When HfZr2CN2 (I4/mmm) is calculated with DFT-PBEsol, the density of states within about 0.2 eV of the Fermi energy is 0.263 states/eV per atom.
We ran DFT-PBEsol on orthorhombic TiNiSi (Pnma) (+3% biaxial strain in the (001) plane) and found that its a is 6.275 angstrom, its lattice parameter b is 3.735 angstrom, its unit-cell parameter c is 6.815 angstrom, its volumetric mass density is 5.599 g/cc, its ⟨dNN⟩ is 2.403 angstrom and its smallest first-neighbour distance of silicon is 2.304 angstrom. As measured, TiNiSi (Pnma) has a = 6.139 Å (powder, Guinier X-ray diffraction, on the paper's own axes).
When HfTi2NiSi4 (Pm) is calculated with DFT-PBE (remark: doubtful: the average over energy may be far from the value at the Fermi level itself, and can even change the other way), the density of states within about 0.2 eV of the Fermi energy is 0.586 states/eV per atom.
We ran WC on Zr5HfC3N3 (Cm) and found that its cell volume per atom is 12 Å³/atom.
We ran DFT-PBEsol on CuAu-type GaInAs2 and found that its minimum optical phonon frequency ω_min at the Γ point (imaginary modes negative) is 57.61 cm^-1.
We ran PET-MAD-S 1.6 (machine-learned potential) on CdPbRb2Br6 (P4/mmm) and found that its elastic stiffness constant C44 is 5.25 GPa.
We ran DFT-PBEsol on Hf4CN3 (Cmmm) and found that its first-shell N bond distance (max.) is 2.277 angstrom.
We ran vdW-DF-cx on Se (Pm-3m) and found that its incompressibility is 74 GPa. In the lab, Se (hexagonal, P3121) shows a bulk modulus of 7.9 GPa (piston displacement).
We ran HSE06@PBE on ZnSiN2 (P21/c) and found that its calculated minimum vertical band gap is 4.601 eV.
We ran DFT (LDA) on GaScN2 (P-4m2) ([100] axis strained uniaxially by +4.5%) and found that its conduction-band effective mass is 0.32 m_0.
We ran PBE+D3(BJ) on Ge2SiN4 (R3m) and found that its conduction-band effective mass is 0.37 m_0.
When GeSi4C5 (R3m) is calculated with DFT-PBEsol, the ΔEf is -0.1 eV atom⁻¹.
We ran rev-vdW-DF2 on AlGa2B3N6 (R3) (external pressure of 6 GPa) and found that its calculated electronic band gap is 1.3 eV.
When distrontium iridium tetroxide (I4/mmm) (external pressure of 6 GPa) is calculated with SevenNet-0 (machine-learned potential), the cell volume per atom is 14 Å³/atom. In the lab, Sr2IrO4 (I41/acd) at ambient pressure shows a volume of 13.89 Å³/atom (diffraction).
When Cd2BaS3 (Cmmm) is calculated with PET-OMat-S (machine-learned potential), the cell volume per atom is 29 Å³/atom.
When wurtzite zinc sulphide (P6_3mc) is calculated with GW (G₀W₀@PBE), the calculated electronic band gap is 3.4 eV. Experimentally, it has a band gap of 3.91 eV (2H, 2 K, gap at Gamma).
We ran PET-MAD-S 1.6 (machine-learned potential) on NbTaAl2O8 (Cm) ([100] axis strained uniaxially by +2%) and found that its cell volume per atom is 12 Å³/atom.
We ran DFT-PBE on high tridymite (silicon dioxide) and found that its cell volume per atom is 18 Å³/atom. As measured, it has a volume of 15.23 Å³/atom (diffraction).
When ScBN2 (P-6m2) is calculated with LDA+SOC, the density of states within about 0.2 eV of the Fermi energy is 0.467 states/eV per atom and the ⟨vF⟩ is 1.791 10⁵ m/s.
We ran PET-OMAD-S (machine-learned potential) on AuPd2 (P-3m1) and found that its minimum optical phonon frequency ω_min at the Γ point (imaginary modes negative) is 72.77 cm^-1.
We ran rev-vdW-DF2 on WTiN (Cm) and found that its density of states within about 0.2 eV of the Fermi energy is 0.371 states/eV per atom.
We ran DFT-PBEsol on CuKAs (P6_3/mmc) and found that its cell volume per atom is 24 Å³/atom.
We ran DFT-PBEsol on Pb3Zr2SnO9 (P4mm) (on the lattice of Pb3Ti2SnO9) and found that its ⟨dNN⟩ is 2.085 angstrom and its ⟨d⟩ from the Zr site to its 6 NNs is 2.050 angstrom.
When BaCaF2Br2 (R3m) is calculated with DFT-PBEsol, the calculated electronic band gap is 4.7 eV.
When stannite-type copper zinc tin sulfide ([001] axis strained uniaxially by +1.6%) is calculated with MACE-MPA-0+D3(BJ) (machine-learned potential), the cell volume per atom is 20 Å³/atom. In the lab, unstrained Cu2ZnSnS4 (I-4) shows a volume of 20.02 Å³/atom (293 K, diffraction).
When MnZnTe2 (Pmmm) ((010) biaxial strain, ε = +0.75%) is calculated with DFT-PBEsol, the a is 3.996 angstrom, the lattice parameter b is 3.960 angstrom, the unit-cell parameter c is 5.715 angstrom, the volumetric mass density is 6.895 g/cc, the ⟨dNN⟩ is 2.813 angstrom and the smallest first-neighbour distance of zinc is 2.813 angstrom.
When strontium subnitride (R-3m) ([0001] axis strained uniaxially by -0.5%) is calculated with DFT-PBE, the density of states within about 0.2 eV of the Fermi energy is 0.330 states/eV per atom, the ⟨vF⟩ is 4.552 10⁵ m/s, the energy relative to the unstrained structure is 0.100 meV per atom and the axial stress under uniaxial loading (tensile positive) is -0.202 GPa.
When Ni3MnCs4F12 (R-3m) is calculated with PET-OMat-S (machine-learned potential), the incompressibility is 48 GPa.
When TiSnPb2O6 (Pmm2) is calculated with r2SCAN+rVV10 (remark: doubtful), the hole conductivity effective mass (directional harmonic mean) is 0.691 m_0.
We ran DFT-PBEsol on MoHfN2F2 (P-4m2) and found that its ΔEf is -1.6 eV atom⁻¹.
When CoAgCu2 (Pmm2) (+1.6% uniaxial strain along [001]) is calculated with DFT (LDA), the net magnetic moment μ is 0.4 μB/atom.
We ran DFT-PBEsol on wurtzite aluminum nitride (P6_3mc) (remark: without LO-TO splitting) and found that its highest optical phonon frequency at Γ is 718 cm^-1. As measured, AlN (F-43m) has a highest zone-centre phonon of 646 cm⁻¹ (film, infrared spectroscopic ellipsometry).